Computed values

HSE06 hybrid DFT run on Sr2ZrPbO6 (No. 146) finished: theoretical minimum direct energy gap = 4.059 eV, orientationally averaged effective hole mass (harmonic average) = 1.157 m0
DFT (PBEsol) run on Sr2Ca2AsBiO (I4mm), +3% biaxial strain in the (110) plane finished: theoretical minimum direct energy gap = 0.913 eV
DD-r2SCANH run on Ga2TaPO8 (Cmmm), at 6 GPa finished: theoretical minimum direct energy gap = 3.996 eV
SCAN0 run on Sn2PtS3Se3 (P3m1), +0.8% biaxial strain in the (0001) plane finished: theoretical minimum direct energy gap = 2.800 eV
HSE06+D3(BJ) run on sulfurous anhydride (No. 135) finished: theoretical minimum direct energy gap = 6.060 eV, median energy of optical transitions = 10.68 eV
TASK run on LiHfIrGe (No. 216) finished: theoretical minimum direct energy gap = 2.258 eV
HSE06 hybrid DFT run on Cs2NaRhF6 (No. 225) finished: theoretical minimum direct energy gap = 4.439 eV
TASK run on AuSb3O6 (No. 10), at 10 GPa finished: theoretical minimum direct energy gap = 1.001 eV
HSE06 hybrid DFT run on MgTiCl6 (No. 148) finished: theoretical minimum direct energy gap = 3.269 eV, median energy of optical transitions = 7.722 eV
GW (G0W0 from r2SCAN) run on SnSb2Te4 (No. 166), -1.5% uniaxial strain along [1-100] finished: theoretical minimum direct energy gap = 0.432 eV
HISS run on Pb3HgSSe3 (No. 8) finished: theoretical minimum direct energy gap = 1.392 eV, orientationally averaged effective hole mass (harmonic average) = 0.336 m0
r2SCAN meta-GGA run on SnPSe (Pnna), -3% biaxial strain in the (001) plane finished: theoretical minimum direct energy gap = 1.869 eV
WC run on Pb2OPo (No. 129) finished: theoretical minimum direct energy gap = 0.738 eV
HSE06@PBE run on tetragonal CsAuBr3 perovskite finished: theoretical minimum direct energy gap = 1.080 eV; vs experimental value: band gap = 1.6 eV (optical measurement)
DD-RSH-CAM run on Rb2InGaAs2O (No. 8), at 3 GPa finished: theoretical minimum direct energy gap = 2.148 eV
rVV10 run on C20H8N2S4 (P21) finished: theoretical minimum direct energy gap = 1.687 eV
HSE06 hybrid DFT run on SrCd4O5 (No. 12), on the lattice of SrCa4O5 finished: theoretical minimum direct energy gap = 1.608 eV
HSE06 hybrid DFT run on KLaSe2 (R-3m) finished: theoretical minimum direct energy gap = 3.456 eV
HSE06 hybrid DFT run on Mg3Cd2HgSe6 (No. 156), at 8 GPa finished: theoretical minimum direct energy gap = 1.969 eV, orientationally averaged effective hole mass (harmonic average) = 0.408 m0
DFT-LDA run on ZnIn4P4Se (No. 160) finished: theoretical minimum direct energy gap = 0.479 eV
r2SCAN meta-GGA run on orthorhombic lanthanum orthotantalate, +0.75% shear strain between [001] and [100] finished: theoretical minimum direct energy gap = 3.934 eV
r2SCAN+D3(BJ) run on LiAgGa2Se4 (I-4) finished: theoretical minimum direct energy gap = 1.860 eV; vs experimental value: Li0.5Ag0.5GaSe2 (alloy, I-42d): band gap = 2.2 eV
revPBE0 run on disilicon hexaiodide (No. 148) finished: theoretical minimum direct energy gap = 4.813 eV
HLE17 run on MgHg2Zn3Te6 (Pmm2), at 3 GPa finished: theoretical minimum direct energy gap = 1.258 eV